Compound, Space group, System, Theory, Remark, Result, expt.
In2SbBi, P-4m2, -, SevenNet-l3i5 (machine-learned potential), -, cell volume per atom 38 Å^3/atom, -
ZrSn2O, Cmmm, -, PBE, -, "near-Fermi-level density of states (DOS, window half-width ≈ 0.2 eV) 0.378 states/eV per atom", -
CGeSi₂, #115, -, LAK, doubtful: it includes the strain energy of another functional's geometry, enthalpy of formation 0.4 eV per atom, -
AlCuNi, #216, -, PBE, -, "near-Fermi-level density of states (DOS, window half-width ≈ 0.2 eV) 0.503 states/eV per atom; average Fermi velocity 6.932 10⁵ m/s; polycrystalline shear modulus in the Voigt-Reuss-Hill approximation 11.89 GPa; Young's modulus E in the Hill approximation 34.45 GPa; elastic tensor component C11 131.7 GPa; elastic tensor component C12 103.3 GPa", -
AgCu₂Sn, #166, at 4.5 GPa, LAK, -, "near-Fermi-level density of states (DOS, window half-width ≈ 0.2 eV) 0.206 states/eV per atom", -
MoVS4, P-6m2, +1% biaxial strain in the (0001) plane, LDA, -, "near-Fermi-level density of states (DOS, window half-width ≈ 0.2 eV) 0.513 states/eV per atom; spin polarization near EF -9.83 %; largest local spin magnetic moment μ_spin 0.146 Bohr magnetons; strain energy per atom 3.194 meV per atom; half-trace of the in-plane stress tensor (compression negative) 2.922 GPa", -
Sb₂Se₂Te, #166, -, PBE+D4, -, lowest zone-center optical phonon frequency (negative if imaginary) 60.32 1/cm, -
In3GaPSb2As, Pmm2, -3% uniaxial strain along [001], PBEsol0, -, computed minimum vertical band gap 0.924 eV, -
B2 nickel monoaluminide, -, -, PBEsol, -, cell volume per atom 12 Å^3/atom, volume 11.96 Å³/atom (diffraction)
Mg₃P₄Sb₂, #215, -, MACE-MPA-0 (machine-learned potential), -, K0 48 GPa, -
zinc(II) oxide (ZnO), -, "+1.5% biaxial strain in the (0001) plane, other dimensions held", PW91, -, computed minimum vertical band gap 0.928 eV, "unstrained ZnO (adamantine, P63mc): band gap 3.3 eV (300 K)"
CaPt, #198, -, r2SCAN, -, density 8.946 g/cm³; average nearest-neighbour interatomic distance 2.930 Å; lattice parameter along the a axis 5.589 Å; ⟨d⟩ from the Ca site to its 7 NNs 2.986 Å, -
Mn2Fe2PdNi11, Amm2, +1% biaxial strain in the (100) plane, PBEsol, -, lattice parameter along the a axis 3.483 Å; cell length b 14.30 Å; cell length c 7.144 Å; density 9.086 g/cm³; average nearest-neighbour interatomic distance 2.457 Å; minimum first-shell distance around Fe 2.446 Å, -
Mo₂SSe₂Te, #156, P3m1 order with 4% unlike pairs, PBE, doubtful: it includes the strain energy of another functional's geometry, enthalpy of formation -0.5 eV per atom, -
Ge₇SSe₇Sn, #6, "+1.5% uniaxial strain along [001], other dimensions held", rVV10, -, hole conductivity effective mass (directional harmonic mean) 0.398 mₑ, -
B₃InN₄, #215, -, MACE-MPA-0 (machine-learned potential), -, lowest zone-center optical phonon frequency (negative if imaginary) 232.6 1/cm, -
Na2Si2O5, Ccc2, "+1% biaxial strain in the (001) plane, other dimensions held", r2SCAN, -, electron effective mass 0.52 mₑ, -
In₄SSe₂Te, #156, -, PET-MAD-S 1.6+D3(BJ) (machine-learned potential), -, enthalpy of formation -0.6 eV per atom, -
CCdSSi, #156, -1.5% uniaxial strain along [0001], PBEsol, -, hole conductivity effective mass (directional harmonic mean) 0.486 mₑ; strain energy per atom 3.432 meV per atom; longitudinal stress in uniaxial tension (+) or compression (−) -4.625 GPa, -
Bi₂Fe₂Rb, #139, spins ferromagnetic, PBEsol, -, lattice parameter along the a axis 3.556 Å; cell length c 19.27 Å; density 8.384 g/cm³; average nearest-neighbour interatomic distance 2.799 Å, -
scandium mononitride (ScN), #194, started as P-3m1, PBE, -, enthalpy of formation -1.7 eV per atom, ScN (Fm-3m): formation enthalpy -285 kJ/mol (298 K)
wurtzite zinc telluride, #186, +0.8% biaxial strain in the (0001) plane, bond-order (force field), -, cell volume per atom 28 Å^3/atom, unstrained ZnTe (P63mc): volume 27.59 Å³/atom (diffraction)
AlInO₆Sc₂, #8, -, PBEsol, -, density 4.734 g/cm³; average nearest-neighbour interatomic distance 1.976 Å; lattice parameter along the a axis 11.52 Å; cell length b 3.104 Å; cell length c 6.692 Å; angle β between the conventional lattice vectors a and c 106.2 deg, -
Cd₂SeTe, #8, -, r2SCAN, -, cell volume per atom 32 Å^3/atom, -